Simulation summary

* FeSi-type PdGa: r2SCAN0 Debye temperature 331 K
* antifluorite Rb2O [Fm-3m]: optB86b-vdW volume 25.4 Å³ per atom [measured: volume 25.52 Å³/atom (diffraction)]
* rock-salt KCl: r2SCAN+rVV10 highest phonon at Γ with LO-TO splitting 216 cm⁻¹, LO phonon at Γ 216 cm⁻¹ [measured: zone-centre LO phonon 214 cm⁻¹ (infrared reflectivity oscillator fit)]
* hP12-WB₂ [No. 194]: BLYP energy of formation -0.23 eV per atom
* lacunar spinel GaV₄Se₈ [No. 216]: OFR2 volume 19.8 Å³ per atom [measured: volume 20.02 Å³/atom (diffraction)]
* pyrite-type RhSe₂ [No. 205]: PBE0 spin moment of Rh 0.55 μB
* Zn₃In₂S₆ [No. 156]: MS2 energy of formation -0.64 eV per atom
* tetragonal BiOCl [No. 129], structure relaxed with r2SCAN+rVV10: CAM-B3LYP computed band gap 6.38 eV [measured: band gap 3.2 eV (indirect)]